Calculated properties

Calculations on AgZnGaSe3 in C2221 with r2SCAN+rVV10 yield a calculated direct gap E_g^dir of 1.03 eV.
Calculations on K3AuSn4 in Pmmn with HSE06 yield a calculated direct gap E_g^dir of 0.88 eV and a calculated fundamental gap including spin–orbit effects of 0.78 eV.
Calculations on LuSnSbO6 in P312 with HSE06 yield a calculated direct gap E_g^dir of 4.81 eV.
Calculations on YB3O6 in C2 with HSE06 yield a calculated direct gap E_g^dir of 6.90 eV.
Calculations on CsCdP in P4/nmm with HSE06 yield a calculated direct gap E_g^dir of 1.14 eV and a calculated fundamental gap including spin–orbit effects of 1.06 eV.
With HSE06, we obtain for foordite (tin niobate) a calculated direct gap E_g^dir of 2.77 eV, a crystallographic density D_x of 5.69 g/cm³ and an energy above the lowest-energy combination of other phases of -7 meV atom⁻¹.
With HSE06, we obtain for In2AlP3 in I-4m2 a calculated direct gap E_g^dir of 2.16 eV and a calculated fundamental gap including spin–orbit effects of 2.13 eV.
Calculations on In2TeS in P-6m2 with HSE06 yield a calculated direct gap E_g^dir of 0.66 eV and a calculated fundamental gap including spin–orbit effects of 0.37 eV.
With r2SCAN+rVV10, we obtain for AgMgGaTe₃ (silver magnesium gallium telluride) in C222₁ a calculated direct gap E_g^dir of 1.33 eV.
With HSE06, we obtain for wurtz-stannite CdAg₂GeS₄ a calculated direct gap E_g^dir of 1.78 eV. Experimentally, CdAg2GeS4 (Pna21) has a band gap of 2.32 eV (UV/vis/NIR diffuse reflectance).
With HSE06, we obtain for LiGeSbSe3 in Pmn21 a calculated direct gap E_g^dir of 0.50 eV and a calculated fundamental gap including spin–orbit effects of 0.32 eV.
With HSE06, we obtain for LiAgI₂ (lithium silver iodide) in P3m1 a calculated direct gap E_g^dir of 3.34 eV and a calculated fundamental gap including spin–orbit effects of 3.07 eV.
With HSE06, we obtain for Ge4As2Te7 in R-3m a calculated direct gap E_g^dir of 0.43 eV.
With HSE06, we obtain for BiAsS₃ in Pna2₁ a calculated direct gap E_g^dir of 2.07 eV and a calculated fundamental gap including spin–orbit effects of 1.41 eV.
Calculations on Bi₂MoO₆ (bismuth molybdenum oxide) in Cmce with HSE06 yield a calculated direct gap E_g^dir of 1.07 eV and a calculated fundamental gap including spin–orbit effects of 0.95 eV. As measured, Bi2MoO6 (orthorhombic Aurivillius, Pca21) has a band gap of 2.56 eV (powder, UV-vis diffuse reflectance).
Calculations on Cu3Mo2O8(OH)2 in P-1 with r2SCAN+U yield a calculated direct gap E_g^dir of 1.29 eV.